DFT results

compound & symmetry & system & method & remark & result & experimental value \\
\hline
InFe₆Ge & P4/mmm, tetragonal & under +4.5% shear between [110] and [001] & DFT-PBEsol & - & magnetic moment per atom 1.7 μB/atom & - \\
Ni₅PtCoFe₃ & Pm, monoclinic & - & DFT-PBEsol & - & magnetic moment per atom 1.4 μB/atom & - \\
ZnCdMg₄S₆ & P2/m, monoclinic & - & optB88-vdW & - & formation energy -1.4 eV per atom & - \\
CsCl-type BaS & - & at a pressure of 6 GPa & HLE17 & - & electron effective mass 0.43 m_0 & - \\
C4H2N10O7 & Pc & at 1.5 GPa & SOGGA11 & - & calculated band gap E_g 2.1 eV & - \\
SrAl2ZrO6 & R32 & - & QSGW & - & calculated minimum direct energy gap 6.436 eV & - \\
Zr2VS4Se2 & P3m1 & at 6 GPa & DFT (LDA) & - & magnetic moment per atom 0.1 μB/atom & - \\
Al₂GaIn₃P₆ & C222, orthorhombic & - & DFT-PBEsol & - & formation energy -0.3 eV per atom & - \\
Xe & Im3̄m, cubic & - & rVV10 & doubtful & directionally averaged hole effective mass (harmonic mean) 1.169 m_0 & - \\
SrCuZnGe2 & I-4m2 & - & HSE12 & - & calculated band gap E_g 0.0 eV & - \\
Ta₃YO₉ & Pnma, orthorhombic & - & DFT-r2SCAN & - & static dielectric constant ε_0 41 & - \\
SnAu2Br8 & P-1 & - & HSE06+D3(BJ) & - & calculated minimum direct energy gap 0.855 eV & - \\
GeC & P-4m2 & on the lattice of SiC & LDA+SOC & - & DOS near E_F (about ±0.2 eV) 0.300 states/eV per atom & - \\
Al₂Zn₂S₂Se₃ & P3̄m1, trigonal & - & r²SCAN+D3(BJ) & - & C33 56.30 GPa; C44 13.43 GPa; isotropic Poisson ratio (VRH) 0.267 & - \\
GaAu₂BSe₄ & Ama2, orthorhombic & - & DFT-PBEsol & - & formation energy -0.1 eV per atom & - \\
Si & C2/m, monoclinic & - & PET-MAD-S 1.6 (machine-learned potential) & - & cell volume per atom 21 Å³/atom & Si (Fd-3m): volume 20.02 Å³/atom (300 K, diffraction) \\
spinel ZnGa2O4 & Fd-3m & +1.6% uniaxial strain along [001] & DFT-HSE06 & - & cell volume per atom 10 Å³/atom & - \\
K₂SeCl₂Br₄ & I4/m, tetragonal & - & HSE06+BSE & - & binding energy of the lowest Q = 0 exciton 1.193 eV; lowest optically allowed excitonic transition energy 1.924 eV & - \\
AgCu₂La₈ & C2/m, monoclinic & (010) plane strained biaxially by -2.4%, remaining dimensions unchanged & DFT-PBEsol & - & DOS near E_F (about ±0.4 eV) 1.061 states/eV per atom; elastic strain energy 9.489 meV atom⁻¹; mean in-plane normal stress in the tension-positive convention -2.288 GPa & - \\
Ru₁₂LaB₆ & R3̄m, rhombohedral & - & DFT-PBEsol & - & cell volume per atom 12 Å³/atom & - \\
ordered NaAl₀.₅Ga₀.₅S₀.₅Se₁.₅ & P1, triclinic & - & DFT-r2SCAN & - & cell volume per atom 25 Å³/atom & - \\
Sn3O4 & P21/c & -3% biaxial strain in the (100) plane & r²SCAN+rVV10 & - & maximum distance from Sn to its first-shell neighbors 2.105 Å; strain perpendicular to the (100) plane 1.914 % & - \\
Os₂Y₂CGe₂ & C2/m, monoclinic & - & MACE-MPA-0 (machine-learned potential) & - & lowest zone-center optical phonon frequency (negative if imaginary) 72.69 cm^-1 & - \\
C₆N₆O₃ & P2₁, monoclinic & at a pressure of 4 GPa & HISS & doubtful & directionally averaged hole effective mass (harmonic mean) 2.802 m_0 & - \\